First-principles data

[PBEsol] Y2Sc2AlInN6 (P2/m), biaxially strained by -4.5% in the (001) plane (remark: doubtful: the gap is so narrow that the bands may be inverted): hole eff. mass (directional harmonic avg.) = 0.450 m_0
[PBE+D3(BJ)] PdS2 (P6_3/mmc): formation energy per atom = 0.01 eV/atom [lab value: PdS2 (Pbca): formation enthalpy -19 kcal/mol]
[PBE] Li3CaMnN3 (R-3): calculated minimum direct energy gap = 1.000 eV [lab value: band gap 1.19 eV (powder, diffuse reflectance)]
[HSE06@PBE] NaLuHf2O6 (Pmm2): calculated minimum direct energy gap = 5.178 eV
[PBEsol] LiAgTa2O6 (R32): CBM effective mass = 0.60 m_0
[PBEsol] zinc-blende AlAs: longitudinal sound speed in the polycrystalline material = 5.806 km/s, polycrystalline transverse sound velocity = 3.266 km/s, elastic Debye temperature θ_D = 381.3 K [lab value: longitudinal speed of sound 5.7 km/s (approximate, derived from GaAs/AlAs superlattice line frequencies with elastic model, along growth axis, Raman folded acoustic phonons), Debye temperature 417 K (cubic, 300 K)]
[LDA] rock-salt TiC (Fm-3m): cell volume per atom = 9.7 Å3/atom [lab value: volume 10.13 Å³/atom (diffraction)]
[PBE] CuCoS2 (P-6m2): formation energy per atom = -0.10 eV/atom